Computed values

crystal; space group; case; functional; computed Eg (direct) [eV]; experiment
ZrGe2SiO8; P3; -; HSE06@PBE; 5.446; -
Cd2SnGeO6; No. 146; -; DFT (PBE); 0.595; -
4H-SiC; -; ε_biax = +2.4% in the (0001) plane, all other strains zero; GW (G0W0 from PBEsol); 4.188; unstrained SiC (cubic, F-43m): smallest direct gap = 6.0 eV (300 K)
chalcopyrite MgSiN2; No. 122; -; DFT (PBE); 3.699; MgSiN2 (Pna21): smallest direct gap = 6.35 eV (film, optical transmittance)
SnSi2O6; No. 5; ε_biax = -2.25% in the (001) plane, all other strains zero; HSE06@PBE; 5.465; -
InPS4; I-4; -1.5% biaxial strain in the (100) plane; DFT (LDA); 2.232; unstrained InPS4 (I-4): band gap = 3.44 eV
Cu2ZnSnSe4; No. 121; (001) in-plane biaxial strain of +1.6%; hybrid DFT (HSE06); 0.492; unstrained Cu2ZnSnSe4 (tetragonal, I-4): band gap = 1.0 eV
KNaNb2O6; R3; -; vdW-DF2; 2.373; -
Sc2O3; No. 148; -; DFT (PBE); 4.143; Sc2O3 (Ia-3): band gap = 6.0 eV (approximate)
15R-ZnS; -; starting from R3m structure 2; hybrid DFT (HSE06); 3.424; ZnS (zincblende, F-43m): band gap = 3.66 eV (300 K)
SrBiO2I; No. 63; -; PBE0@PBE; 4.995; -
AlYO3; No. 156; (0001) in-plane biaxial strain of +1%; DFT (PBEsol); 2.953; -